{"formula": "Pb2Ge3SeTe4", "sg": "Imm2", "xc": "HISS", "computed minimum direct energy gap [eV]": 1.078, "directional harmonic mean hole mass ⟨1/mh*⟩⁻¹ [m_0]": 0.214}
{"formula": "MgZnSSe", "sg": "R3m", "case": "-1.5% biaxial strain in the (10-10) plane", "xc": "HSE", "computed minimum direct energy gap [eV]": 2.727}
{"formula": "InGa3P3As", "sg": "R3m", "xc": "HSE", "computed minimum direct energy gap [eV]": 1.134}
{"formula": "Ca2SnO4 (dicalcium stannate)", "sg": "Pbam", "case": "at 6 GPa", "xc": "RS-DDH", "computed minimum direct energy gap [eV]": 5.718, "measured": "Ca2SnO4 (Pbam) at ambient pressure: band gap 5.05 eV"}
{"formula": "ZnSnO3 (zinc tin trioxide)", "sg": "Amm2", "xc": "TASK", "computed minimum direct energy gap [eV]": 1.903, "measured": "ZnSnO3 (R-3): band gap 3.7 eV (powder, optical absorption)"}
{"formula": "Au2ZnSiSe2S2", "sg": "C2", "xc": "GGA-PBEsol", "computed minimum direct energy gap [eV]": 1.114}
{"formula": "PbCd3Se3Te", "sg": "Pmm2", "case": "-1.5% biaxial strain in the (010) plane", "xc": "optPBE-vdW", "computed minimum direct energy gap [eV]": 1.524}
{"formula": "InTaO4 (indium orthotantalate)", "sg": "F-43m", "xc": "HSE", "computed minimum direct energy gap [eV]": 5.800}